Benchmark for NH4K5Zn4Sn5S17 (I-4m2)

Volume. Measurements give 25.66 Å³/atom (293 K, diffraction). Calculations give 24.76 Å³/atom with r2SCAN+rVV10.